First-principles data

hexagonal Pt2SrZn3 in P6/mmm, No. 191 by PBEsol -> phonon-limited resistivity along the most conductive direction at 300 K 6.06 micro-ohm cm, resistivity anisotropy ρ_max/ρ_min 2.97, ρ(300 K) for 8 nm × 8 nm wire 12.3 micro-ohm cm
CaNi2As2 in I4/mmm by r2SCAN -> plasma energy (minimum over polarisation directions) 4.35 eV, fraction of incident solar radiation absorbed by a flat surface 46 %, localised surface plasmon Q factor (−ε1/ε2) for 633 nm light 0.00, optical reflectivity at a wavelength of 633 nm 49 %, visible light transmittance of a film 10 nm thick 33 %, polarization contrast in reflectance at 633 nm 8 points
orthorhombic Cs2Ni3S4Zn in C222, No. 21 by PBEsol -> theoretical density 5.23 g/cm³, total DOS at the Fermi energy 0.78 per eV per atom
tetragonal BeCl4Zn in I-4, No. 82 by r2SCAN, for one domain at 0 K -> magnitude of the longitudinal piezoelectric coefficient d33 along c 0.0 pC/N
Zn3(BO3)2 in C2/c by r2SCAN -> energy separation to the next band at the valence band maximum 0.13 eV, minimum energy separation to the next conduction band for states near the CBM 1.19 eV, smallest separation ΔE_min to the next band for near-edge hole states 0.05 eV, splitting between the spin-up and spin-down conduction band minima 0.00 eV, depth of the highest opposite-spin valence state below the valence band maximum 0.00 eV
monoclinic NbSe4 in C2/c, No. 15 by r2SCAN, for the best-conducting or the mean polarisation -> first plasmon energy Ep (best-conducting or mean polarisation) 1.16 eV
TiNiB in Cmcm by r2SCAN -> net magnetization 0.00 μB/atom
orthorhombic BaGe2Ni2 in Pnma, No. 62 by PBEsol, Reuss's bound at 300 K -> PBEsol Reuss bulk modulus KR at 300 K 57.7 GPa
orthorhombic O3SeZn in Pnma, No. 62 by the Bethe-Salpeter equation (on r2SCAN's bands) -> BSE binding energy of the lowest singlet exciton 0.639 eV, energy separation from S1 to the first bright excitonic state 103 meV, energy difference ΔE between the first non-dark singlet state and the lowest singlet state 103 meV, first bright exciton's total oscillator strength 0.25 per nm³, lowest bright exciton oscillator strength for optimally polarised light 0.8 per nm³, exciton singlet–triplet splitting 501.5 meV
ScAlO3 in R3c by HSE06 -> calculated min. direct gap 6.81 eV
monoclinic CF5NO in Pm, No. 6 by rev-vdW-DF2 -> theoretical density 1.93 g/cm³, E_hull (compound itself excluded from the hull) 12 meV per atom
SrRh2BP in P4/nmm by linear response in r2SCAN -> dimensionless e-ph coupling constant 0.53
monoclinic LaNbO6Sr2 in P21, No. 4 by HSE06 -> calculated energy band gap 5.15 eV
Rb6CdP in P3m1 by r2SCAN -> E_form -0.12 eV atom⁻¹
tetragonal CuLi2Sn2 in I41/amd, No. 141 by r2SCAN -> hyperbolic window width ΔE 0.00 eV, C* value in CIELAB colour space 14, color coordinate L* 65, a* 0.00, CIELAB b* -14, plasma energy (minimum over polarisation directions) 4.66 eV
trigonal H2La2Si in P-3m1, No. 164 by r2SCAN -> net magnetization 0.00 μB/atom
trigonal I5La3Li2 in P-3m1, No. 164 by r2SCAN+rVV10 -> theoretical density 5.89 g/cm³, E_coh per atom 3.61 eV atom⁻¹
hexagonal AuBe3Sc3Si2 in P-62m, No. 189 by phonons alone in r2SCAN, at 300 K -> electronic mean free path ℓ at T = 300 K calculated with r²SCAN 20.3 nm
LiNbSiAs in P4/nmm by PBEsol with the coupling to phonons -> electronic specific heat coefficient γ 6.89 mJ/(mol K²)
trigonal LiLuN2Sr in P3m1, No. 156 by HSE06 -> calculated energy band gap 3.33 eV
(114) tetragonal Cu2Pd5Pr surface in I4/mmm, No. 139 by PBEsol -> work function φ 4.39 eV
sillenite Bi12O20Si by r2SCAN -> V/N 15.8 A^3/atom [measured: volume = 15.63 Å³/atom (diffraction)]
orthorhombic CaI3Rb in Pnma, No. 62 by r2SCAN -> fraction of the phonon thermal conductivity carried by interband tunneling at 300 K (r2SCAN BTE) 31 %, κph anisotropy ratio (max/min, 300 K, r2SCAN-BTE) 2.73, r2SCAN BTE 4ph share of heat-carrying phonon scattering at T = 300 K 24 %
monoclinic Br2ClF in P21/m, No. 11 by HSE06 -> calculated min. direct gap 3.17 eV